Simulation summary

La10In3Sb3 in P-62m, #189, neutral Sb vacancy, 32 atoms/cell
functional: HSE06
average DOS within approximately ±0.4 eV of the Fermi level: 0.875 states/eV per atom

MgPd2Ag in P4/mmm, #123, neutral Ag vacancy, 32-atom simulation cell, with respect to the elemental phases
functional: rev-vdW-DF2
remark: doubtful: it includes the strain energy of another functional's geometry
defect formation enthalpy ΔHf: 1.6 eV

NaTaN2 in I-42d, O substituting for N, 1 in 16
functional: r²SCAN
remark: doubtful: the moment doesn't fit the electron count, so bands are partly filled on this k-mesh
net spin magnetic moment per cell: 0.628 μ_B
maximum spin magnetic moment on a single atom: 0.045 μ_B

ZrTi5C6 in C2/m, #12, P atom occupying a C lattice site (site 1 of 2), sublattice concentration 1/18
functional: PBEsol
substitutional energy: 0.6 eV

BaCuP2O7 in P-1, #2, K atom occupying a Ba lattice site, sublattice concentration 1/4
functional: HSE12
computed gap between the highest occupied and lowest unoccupied levels: 0.508 eV
net spin magnetic moment per cell: 3 μ_B
maximum spin magnetic moment on a single atom: 0.815 μ_B

Ta8CuAuAl2 in P422, #89
functional: r²SCAN
computed energy gap: 0.0 eV

IrPtCo6Ni2 in Pm, #6
functional: PBEsol
magnetization M: 1.2 μB per atom

CeAgSi2(001) surface in Cmcm, #63, 4.1 Å thick
functional: HSE06
magnetization M: 0.3 μB per atom

TaCo in P63/mmc, #194, neutral Co antisite on the Ta site (16-fold site), in the cobalt-rich limit, using a cell of 36 atoms
functional: r2SCAN+rVV10
remark: doubtful: it includes the strain energy of another functional's geometry
defect formation enthalpy ΔHf: 1.0 eV

Ta2MoCo8Ni in P3m1, neutral Ni-on-Co antisite (next to 7 Co, 1 Mo, 1 Ni and 3 Ta), 36-atom cell, from the pure elements
functional: PET-OMat-S (machine-learned potential)
defect formation enthalpy ΔHf: -0.1 eV

post-perovskite magnesium metagermanate, Pb atom occupying a Mg lattice site, sublattice concentration 1/6
functional: BLYP
remark: doubtful: it includes the strain energy of another functional's geometry
substitutional energy: 5.3 eV

InSb (indium antimonide) in P42/mnm, #136, (101) surface, 12.0 Å thick
functional: SCAN
electron affinity χ: 4.1 eV
measured: InSb (F-43m): electron affinity = 4.59 eV

HfTi2AlN in Cmcm, #63
functional: SevenNet-l3i5 (machine-learned potential)
remark: without LO-TO splitting
maximum zone-center phonon frequency (no LO-TO splitting): 507 cm⁻¹

Ba2AgIn3Sn4 in C222, #21, Al atom occupying a Sn lattice site (site 1 of 3), sublattice concentration 1/12
functional: HSE06
remark: doubtful
substitutional energy: 0.0 eV

Y3GaO in Pm-3m, #221, neutral Ga antisite on the Y site, 40-atom simulation cell, with respect to the elemental phases
functional: PBEsol
defect formation enthalpy ΔHf: 1.4 eV

Nb2O5 (niobium pentoxide) in P-1, #2, Al atom occupying a Nb lattice site, sublattice concentration 1/8
functional: r²SCAN
net spin magnetic moment per cell: 2 μ_B
maximum spin magnetic moment on a single atom: 1.105 μ_B

Sc5Si3 in P63/mcm, #193, Nb atom occupying a Sc lattice site (8-fold site), sublattice concentration 1/30
functional: r2SCAN+SOC
remark: doubtful: it includes the strain energy of another functional's geometry
substitutional energy: 0.5 eV

LaSnSe in I4/mmm
functional: mBEEF
remark: doubtful: it includes the strain energy of another functional's geometry
ΔHf: -1.4 eV atom⁻¹

Na2SiTeO6 in R3, #146, neutral Te vacancy, 40-atom simulation cell, with respect to the elemental phases
functional: SevenNet-0 (machine-learned potential)
defect formation enthalpy ΔHf: 11.5 eV

ZrRuSb(110) surface in F-43m, #216, 11.1 Å thick
functional: HISS
work function φ: 3.9 eV

RbInW2O8 in P-3m1, #164
functional: HSE06
computed largest gap near EF: 6.338 eV
computed gap between the highest occupied and lowest unoccupied levels: 6.338 eV

BaMgZn2Ga2(11-20) surface in P-3m1, #164, 8.8 Å thick
functional: PBEsol
work function φ: 3.5 eV

beta-silicon nitride in P63/m, #176, neutral N vacancy (site 1 of 2), in the nitrogen-rich limit, using a cell of 28 atoms
functional: r²SCAN
remark: doubtful
defect formation enthalpy ΔHf: 6.4 eV

TiHfZr7 in P-6m2, #187
functional: PET-OMAD-S (machine-learned potential)
atomic volume: 21 Å^3/atom

Ta5Ni8 in R-3m, (10-11) surface, 4.1 Å film
functional: PBEsol
work function φ: 4.7 eV

Ba2CoPtO6 in Fm-3m, #225, Fe atom occupying a Co lattice site, sublattice concentration 1/4
functional: r²SCAN
remark: not the ground state; doubtful: the run may have ended in a false, metastable or unconverged electronic or spin state
substitutional energy: -1.7 eV

Nb3VN4 in P3m1, neutral N vacancy (site 3 of 4), 32-atom cell
functional: r2SCAN+SOC
average DOS within approximately ±0.4 eV of the Fermi level: 0.536 states/eV per atom

La8P4S3 in C2/m, #12
functional: HSE06
average DOS within approximately ±0.4 eV of the Fermi level: 0.417 states/eV per atom

TiGe(001) surface in Cmcm, #63, 12.8 Å thick
functional: GAM
work function φ: 3.7 eV

Mg3Au2In in P4/mmm, #123
functional: PET-MAD-S 1.6 (machine-learned potential)
lowest optical phonon frequency at Γ (imaginary shown as negative): 45.91 cm⁻¹

Sr2CuOsO6 in I4/m, (100) surface, 8.0 Å film
functional: HSE06
magnetization M: 0.2 μB per atom

SrYPt2P2 in P-3m1
functional: PBEsol
B0: 112 GPa